DFT results

We ran hybrid DFT (HSE06) on monoclinic ZnPb₃S₄ (zinc lead sulfide) in C2/m, no. 12 (remark: doubtful: it relaxed to a cell whose proportions differ from the given one's by over 8%) and found that its theoretical band-gap energy is 1.34 eV.
When Ni2CuAl3 in P2/m is calculated with PBEsol+DMFT, the maximum dynamically screened moment of a d shell in the paramagnetic state is 0.013 μ_B, the largest instantaneous d-shell moment m_inst is 0.922 μ_B and the quasiparticle mass renormalization is 1.101.
We ran hybrid DFT (HSE06) on SrCuYSe3 in P21/m (on the lattice of SrCuBiSe3) and found that its theoretical direct gap Eg,dir is 1.620 eV.
When TiNbGe4 in F222 is calculated with DFT (r2SCAN), the ρ_calc is 7.457 g/cc, the mean NN distance is 2.628 Å, the unit cell dimension a is 5.017 Å, the lattice constant b is 8.681 Å, the lattice parameter c is 8.820 Å and the ⟨dNN⟩ (Nb site, 10-fold coordination) is 2.800 Å.
When hexagonal cadmium(II) selenide is calculated with DFT (PBEsol), the elastic stiffness coefficient c33 is 82.32 GPa, the elastic stiffness coefficient c44 is 12.64 GPa, the VRH Poisson's ratio is 0.370, the longitudinal acoustic velocity (polycrystalline average) is 3.574 km/s, the polycrystalline transverse sound velocity is 1.622 km/s and the Debye temperature from elastic constants is 178.7 K. Measurements on it find a C33 of 83.55 GPa (hexagonal, single crystal, 298 K), a C44 of 13.17 GPa (hexagonal), a Poisson's ratio of 0.37, a longitudinal speed of sound of 3.86 km/s (300 K), a transverse speed of sound of 1.59 km/s and a Debye temperature of 182 K.
When orthorhombic TiSi₃C₄ in Amm2, no. 38 (+1.5% axial strain in the [010] direction) is calculated with DFT (r2SCAN), the cell volume per atom is 11.1 Å³ per atom.
When cubic intermetallic MoNi₂ in Fd-3m, no. 227 (constrained to the NbNi₂ lattice) is calculated with r2SCAN+rVV10, the DOS within ~0.2 eV of EF is 1.231 states/eV per atom, the spin polarization near the Fermi level is -17.48 % and the maximum spin magnetic moment on a single atom is 0.653 μ_B.
We ran DFT (PBEsol) on CaF2-type nickel disilicide ((110) biaxial strain, ε = -1.5%) and found that its intrinsic resistivity at 300 K is 10.9 μΩ cm. Experiment gives unstrained NiSi2 (Fm-3m) a resistivity of 50 μΩ cm (approximate).
We ran DFT-LDA on cubic YPdP (yttrium palladium phosphide) in F-43m, no. 216 (remark: without LO-TO splitting) and found that its highest Γ-point phonon frequency is 238 1/cm.
When tetragonal intermetallic VPd₂Au in P4/mmm, no. 123 is calculated with DFT (r2SCAN), the cell volume per atom is 15.1 Å³ per atom.
When trigonal CdZn₂S₂Se in P3m1, no. 156 is calculated with DFT (r2SCAN), the formation energy from the elements is -0.85 eV atom⁻¹.
We ran DFT (r2SCAN) on ZrSnPtS6 in P3m1 (remark: doubtful: it includes the strain energy of another functional's geometry) and found that its formation energy from the elements is -0.92 eV atom⁻¹.
When monoclinic CoC₂N₂S₂ in C2/m, no. 12 (under an applied pressure of 2 GPa) is calculated with rVV10 (remark: doubtful; without LO-TO splitting), the highest Γ-point phonon frequency is 2120 1/cm.
When monoclinic scandium orthotantalate (ScTaO₄) in C2/c, no. 15 ((001) biaxial strain, ε = -2.4%) is calculated with DFT (PBEsol), the strain energy is 10.53 meV/atom and the average of the two in-plane principal stresses (tension taken as positive) is -6.707 GPa.
We ran r2SCAN+rVV10+SOC on cubic intermetallic IrPtCuGa in F-43m, no. 216 and found that its formation energy from the elements is -0.31 eV atom⁻¹.
We ran r2SCAN-L on hexagonal Sc₄C₂SbP in P-6m2, no. 187 and found that its cell volume per atom is 16.9 Å³ per atom.
When B2NP in P-4m2 is calculated with LAK, the CBM effective mass is 0.34 m0.
When cubic intermetallic ScPt₂Pb in Fm-3m, no. 225 (constrained to the ScCo₂Pb lattice) is calculated with DFT (r2SCAN), the lowest optical phonon frequency at Γ (imaginary shown as negative) is 94.71 1/cm.
When La2InSi2 in Immm is calculated with PET-OMAD-S (machine-learned potential), the lowest optical phonon frequency at Γ (imaginary shown as negative) is 72.74 1/cm.
When tetragonal Sn₅SSe₃Te in I4mm, no. 107 is calculated with r2SCAN+SOC, the cell volume per atom is 28.4 Å³ per atom.
We ran SG4 on tetragonal Hg₃SeTe₂ in I-4m2, no. 119 and found that its theoretical band-gap energy is 0.00 eV.
We ran HISS on monoclinic silver(I) carbonate and found that its lowest optical phonon frequency at Γ (imaginary shown as negative) is 19.92 1/cm.
We ran MACE-MPA-0 (machine-learned potential) on tetragonal Mg₂AgInS₄ (magnesium silver indium sulfide) in I-42m, no. 121 and found that its cell volume per atom is 24.2 Å³ per atom.
We ran DFT (PBEsol) on rhombohedral intermetallic TaNiCoCu₃ in R3m, no. 160 and found that its formation energy from the elements is 0.02 eV atom⁻¹.